B3GaN4 [#44], at 3 GPa / r2SCAN+rVV10 / average volume per atom: 10 Å³/atom
rhombohedral GaLaO3, -0.75% biaxial strain in the (0001) plane / PET-OMAD-S (machine-learned potential) / average volume per atom: 12 Å³/atom; vs lab value: unstrained GaLaO3 (R-3c): volume 11.91 Å³/atom (diffraction)
In2N3Y [#71] / DFT-PBE (remark: doubtful: the gap is so narrow that the bands may be inverted) / CBM effective mass: 0.08 mₑ
AlB2-type B2Hf / DFT-PBE / average volume per atom: 10 Å³/atom; vs lab value: volume 9.90 Å³/atom (diffraction)
Ge2Sc2Se5 [#164] / GLLB-SC / CBM effective mass: 0.28 mₑ
hcp Ru [#194], +0.75% biaxial strain in the (10-10) plane / GFN1-xTB (tight binding) / average volume per atom: 14 Å³/atom; vs lab value: unstrained Ru (P63/mmc): volume 13.55 Å³/atom (diffraction)
MgZn3O4 [P3m1] / MACE-MPA-0 (machine-learned potential) / min. optical phonon freq. at Γ (imag. as negative): 73.13 1/cm
Mg3Zn3S5Se [P3m1] / PET-OMat-S (machine-learned potential) / formation enthalpy: -1.1 eV/atom
Al4GaInN6 [#8], -2.25% uniaxial strain along [100] / PET-MAD-S 1.6 (machine-learned potential) / average volume per atom: 11 Å³/atom
AlCoCuTi [#25] / DFT (LDA) / average volume per atom: 12 Å³/atom
NbTiWSi6 [P2] / optB88-vdW / calculated bandgap energy: 0.0 eV
CuOTeV [#129], +1% biaxial strain in the (001) plane / MS2 / net magnetization: 0.5 μ_B/atom
rock-salt BaS, at 1 GPa / DFT-r2SCAN / calculated direct band gap: 2.649 eV; vs lab value: BaS (NaCl structure, Fm-3m) at ambient pressure: smallest direct gap 3.94 eV (2 K, at X)
Ge2Bi2SeTe4 [Cm], +1% biaxial strain in the (001) plane / PET-MAD-S 1.6 (machine-learned potential) / average volume per atom: 33 Å³/atom
I2NbSe, 2D sheet, +2.4% biaxial strain in its plane / DFT-PBE / conduction band minimum below the vacuum level: 4.4 eV
GeSi [#44] / SevenNet-l3i5 (machine-learned potential) / formation enthalpy: 0.0 eV/atom